We ran r2SCAN+rVV10 on KCoBr3 [P63/mmc] and found that its total magnetic moment per atom is 0.00 μB per atom. Experimentally, AlAsO4 (low-quartz type, P3121) has a bulk modulus of 36 GPa (single crystal, single-crystal X-ray diffraction in diamond-anvil cell). When AlAsO4 [I41md, #109] is calculated with PBE, the B0 is 196 GPa. When K2SnBr6 (phase not stated) is measured, the density is 3.783 g/cm³. When K2SnBr6 [Pc, #7] is calculated with r2SCAN+rVV10, the calculated density is 3.57 g/cc, the E_hull (compound itself excluded from the hull) is 81 meV per atom and the cohesive energy Ec is 2.86 eV per atom. We ran HSE06 on BaPbAu4S4 [C2] and found that its computed direct gap Eg^dir is 2.75 eV. When Rb3Zn6Ge2Sb4 [I4/mmm, #139] is calculated with r2SCAN+rVV10, the V/N is 26.5 Å^3/atom. We ran HSE06 on GeAs4Se [P3m1, #156] and found that its computed band gap is 0.00 eV. When Cr4Ge2O9 [C2] is calculated with r2SCAN+U, the formation energy per atom is -1.89 eV per atom. When B2As [C2/m, #12] is calculated with HSE06, the computed direct gap Eg^dir is 2.54 eV. We ran r²SCAN on FeCr3S6 [P31m, #157] and found that its calculated density is 3.65 g/cc, its E_hull (compound itself excluded from the hull) is 48 meV per atom and its cohesive energy Ec is 4.16 eV per atom. When GdGa [Cmcm, #63] is calculated with r²SCAN, the calculated density is 7.72 g/cc, the cohesive energy Ec is 4.13 eV per atom and the electronic DOS g(EF) is 0.65 per eV per atom. We ran r²SCAN on ordered Sr0.5Ca0.5Al2 [F-43m, #216] and found that its V/N is 22.4 Å^3/atom. When MgGa2SiN4 [Pmn21] is calculated with PBE, the modulus of elasticity in shear is 103 GPa and the Young's modulus of elasticity is 258 GPa. We ran r²SCAN on MnNiAl2 [I4/mmm, #139] and found that its calculated density is 5.46 g/cc, its E_hull (compound itself excluded from the hull) is 82 meV per atom, its cohesive energy Ec is 4.18 eV per atom and its electronic DOS g(EF) is 0.56 per eV per atom. We ran r2SCAN+D4 on C5H2NBrCl4 [P1, #1] (ISPIN = 1) and found that its V/N is 18.4 Å^3/atom. We ran a test of r2SCAN+U's magnetic order (no splitting calculated) on FeF4 [P-421m] and found that its HSE06 mean altermagnetic band splitting is 0.000 eV. When NaMg2PBr2 [P-3m1, #164] is calculated with r2SCAN+rVV10, the total magnetic moment per atom is 0.00 μB per atom. When K2NiF5 [Cmc21, #36] is calculated with r2SCAN+U, the V/N is 16.3 Å^3/atom. When UIr2Be2 [I4/mmm, #139] is calculated with r²SCAN, the calculated density is 13.99 g/cc, the cohesive energy Ec is 5.91 eV per atom and the electronic DOS g(EF) is 0.65 per eV per atom. When Be7BP3 [I213, #199] is calculated with r²SCAN, the total magnetic moment per atom is 0.00 μB per atom. We ran r²SCAN on NaAu3 [P3m1] and found that its V/N is 20.7 Å^3/atom. We ran r2SCAN+rVV10 on Cs4K2Ni2O7 [P-1, #2] and found that its site magnetic moment (max.) is 1.88 Bohr magnetons, its volume magnetization μ0M is 0.00 T and its energy gain of the FM state over the most stable alternative spin configuration is -159 meV per magnetic atom. We ran PBE+U on Sr2FeHfO6 [I-4c2] and found that its V/N is 13.0 Å^3/atom. We ran DD-r2SCANH with spin-orbit coupling on ScI3 [R-3, #148] and found that its computed band gap is 3.40 eV. We ran r2SCAN+rVV10 on BaSr3SbI5 [P2/m, #10] and found that its E_hull (compound itself excluded from the hull) is 43 meV per atom. When HfCuAl [Imma, #74] is calculated with r²SCAN, the total magnetic moment per atom is 0.31 μB per atom. When Na2Nb3B14 [P6/mmm, #191] is calculated with PBE, the B0 is 187 GPa. When Gd3CHSe2 [R3m, #160] is calculated with PBE, the formation energy per atom is -1.25 eV per atom. We ran HSE06 on Ta4W5Sn [R-3m, #166] and found that its computed band gap is 0.00 eV. We ran r²SCAN on K4Cu4AlF15 [Pm] and found that its E_hull (compound itself excluded from the hull) is 21 meV per atom. When the ordered In0.75Al0.25N(010) surface [Pmn21, #31] (against: water) is calculated with HSE06, with the vacuum from r2SCAN, the HSE06 ionization potential is 5.80 eV and the EA (HSE06) is 4.14 eV. In experiments on PrTiO3 (phase not stated), the ordered moment is 1.35 μB (for Pr, 7 K, neutron diffraction) and the saturation moment per atom is 0.1 μB (4.2 K, net moment of non-collinear magnetic structure, magnetization). When PrTiO3 [Pnma] is calculated with PBE (remark: 4f moments left out), the site magnetic moment (max.) is 0.47 Bohr magnetons, the volume magnetization μ0M is 0.00 T, the Fermi-level spin polarization magnitude is 0.0 % and the energy gain of the FM state over the most stable alternative spin configuration is -8 meV per magnetic atom. We ran r2SCAN+U on NaMo2O4 [P-1, #2] and found that its total magnetic moment per atom is 0.00 μB per atom.